First-principles data

At the HSE06 level, O_N (next to 5 Al and 1 Ga) in GaAl2N3 (P4/nmm, tetragonal) (1 out of 24) (remark: doubtful) shows a calculated widest gap in the density of states around E_F of 2.646 eV, a total magnetization of the cell of 0.000 μB and a max. atomic spin moment m_s of 0.000 μB. As measured, GaAl2N3 (alloy, P63mc) has a band gap of 4.87 eV (film, optical transmittance and reflectance).

At the DD-RSH-CAM level, RbScCr2O8 (C2/m) shows a calculated widest gap in the density of states around E_F of 5.873 eV and a calculated E_LUMO − E_HOMO of 5.873 eV.

According to HSE06, Hg substituting for Zn in HZnOF (Pnma) (1 in 8) has a calculated widest gap in the density of states around E_F of 3.803 eV and a calculated E_LUMO − E_HOMO of 3.803 eV. Measurements on undoped HZnOF (Pna21) find an optical gap of 3.25 eV (298 K, indirect transition assumed, UV-Vis Tauc plot).

According to evGW0@r2SCAN, Sb2Se2Te (R-3m) has a calculated widest gap in the density of states around E_F of 0.436 eV and a calculated E_LUMO − E_HOMO of 0.436 eV.

At the r2SCAN0 level, a neutral I vacancy (next to 2 Ag) in BaAgI3 (C2/m) (30-atom cell) shows a calculated widest gap in the density of states around E_F of 2.945 eV, a calculated E_LUMO − E_HOMO of 1.074 eV and a max. atomic spin moment m_s of 0.120 μB.

At the DSH level, neutral v_Al (site 2 of 4) in ScAl2N3 (P3m1, trigonal) (48-atom supercell) (remark: doubtful) shows a calculated widest gap in the density of states around E_F of 2.229 eV.

At the HSE12s level, neutral v_Sr in FrSrF3 (Pm-3m, cubic) (35-atom supercell) shows a calculated widest gap in the density of states around E_F of 7.420 eV, a calculated E_LUMO − E_HOMO of 0.000 eV, a total magnetization of the cell of 2 μB and a max. atomic spin moment m_s of 0.302 μB.

According to DD-RSH-CAM, Bi_Sb in silver antimonate (C2/m, monoclinic) (1 out of 6) has a calculated widest gap in the density of states around E_F of 2.941 eV and a calculated E_LUMO − E_HOMO of 2.941 eV. As measured, AgSbO3 (R-3) has an optical gap of 2.5 eV (at room temperature, by spectroscopic ellipsometry, on a pressed pellet).

According to HSE06, Mg_Ca in calcium orthostannate (Pbam, orthorhombic) (1 out of 8) has a calculated widest gap in the density of states around E_F of 4.474 eV and a calculated E_LUMO − E_HOMO of 4.474 eV. In experiments on undoped Ca2SnO4 (Pbam), the band gap is 5.05 eV.

According to LDA, neutral Cs_i in ordered CsMg0.5Cd0.5P (P-4m2, tetragonal) (24-atom supercell) has a calculated widest gap in the density of states around E_F of 0.955 eV and a calculated E_LUMO − E_HOMO of 0.000 eV.

According to HSE06, In_Cd (site 1 of 3) in ordered Cd0.75Zn0.25Te (Pm, monoclinic) (1 out of 12) (remark: doubtful: the moment doesn't fit the electron count, so bands are partly filled on this k-mesh) has a calculated widest gap in the density of states around E_F of 1.169 eV, a calculated E_LUMO − E_HOMO of 0.000 eV, a total magnetization of the cell of 0.750 μB and a max. atomic spin moment m_s of 0.193 μB.

At the HSE06 level, P_Se in BeAg2GeSe4 (I-4, tetragonal) (1 out of 16) (remark: doubtful: a missing or small moment may come from starting with too little spin, or none) shows a calculated widest gap in the density of states around E_F of 1.447 eV and a calculated E_LUMO − E_HOMO of 0.000 eV.

According to HSE06, neutral Hf_i in MnHfF6 (Fm-3m, cubic) (32-atom supercell) (remark: doubtful) has a calculated widest gap in the density of states around E_F of 2.214 eV.

At the PBEsol level, P_S (site 1 of 3) in Ba2HfS4 (P21/m, monoclinic) (1 out of 16) shows a calculated widest gap in the density of states around E_F of 1.656 eV and a calculated E_LUMO − E_HOMO of 0.162 eV.

At the PBEsol level, Ge_Al (site 1 of 2) in Sc4Al3N7 (C2/m, monoclinic) (1 out of 9) shows a calculated widest gap in the density of states around E_F of 0.635 eV and a calculated E_LUMO − E_HOMO of 0.000 eV.

According to PBEsol, As_Al (site 1 of 2) in ordered In0.25Ga0.25Al0.5N (I-4, tetragonal) (1 out of 8) has a calculated widest gap in the density of states around E_F of 1.066 eV and a calculated E_LUMO − E_HOMO of 0.288 eV.